{"compound": "PdCuIn2", "space_group": "P4/mmm", "method": "LDA", "volume [A^3/atom]": 16.3}
{"compound": "TiCr3", "space_group": "Immm", "method": "HSE", "volume [A^3/atom]": 12.2}
{"compound": "A15 Cr3Pt", "space_group": "Pm-3n", "method": "optB86b-vdW", "volume [A^3/atom]": 12.5, "observed": "volume 13.03 Å³/atom (diffraction)"}
{"compound": "LiYPtSn", "space_group": "F-43m", "method": "PET-OMAD-S (machine-learned potential)", "volume [A^3/atom]": 18.5}
{"compound": "LuSb2O4Cl", "space_group": "P4/mmm", "system": "(100) in-plane biaxial strain of +2.4%", "method": "r2SCAN+D3(BJ)", "volume [A^3/atom]": 15.5}
{"compound": "AlSF", "space_group": "P4/nmm", "method": "r2SCAN+D3(BJ)-ATM+SOC", "volume [A^3/atom]": 13.4}
{"compound": "Li2TiO3", "space_group": "Imm2", "method": "TM", "volume [A^3/atom]": 8.6, "observed": "Li2TiO3 (C2/c): volume 8.86 Å³/atom (diffraction)"}
{"compound": "HfPtPd2", "space_group": "P4/mmm", "method": "r²SCAN", "volume [A^3/atom]": 15.9}
{"compound": "Y2HfZrSb2", "space_group": "Immm", "method": "WC", "volume [A^3/atom]": 24.5}
{"compound": "Co2PdSn4", "space_group": "R-3m", "method": "r2SCAN+rVV10", "volume [A^3/atom]": 18.6}
{"compound": "GaAl3N4", "space_group": "P-43m", "system": "at 20 GPa", "method": "PET-OMat-S (machine-learned potential)", "volume [A^3/atom]": 10.0}
{"compound": "NaGeSb", "space_group": "P3m1", "method": "HSE", "volume [A^3/atom]": 27.9}
{"compound": "La4Sb2S3", "space_group": "P-3m1", "method": "optB88-vdW", "volume [A^3/atom]": 32.2}
{"compound": "TaW2Ru", "space_group": "F-43m", "method": "LAK", "volume [A^3/atom]": 16.3}
{"compound": "Zr3AlC2N2", "space_group": "P3m1", "method": "GGA-PBEsol", "volume [A^3/atom]": 13.7}
{"compound": "K2CaH3F", "space_group": "Immm", "system": "(001) in-plane biaxial strain of +0.5%", "method": "LDA", "volume [A^3/atom]": 17.6}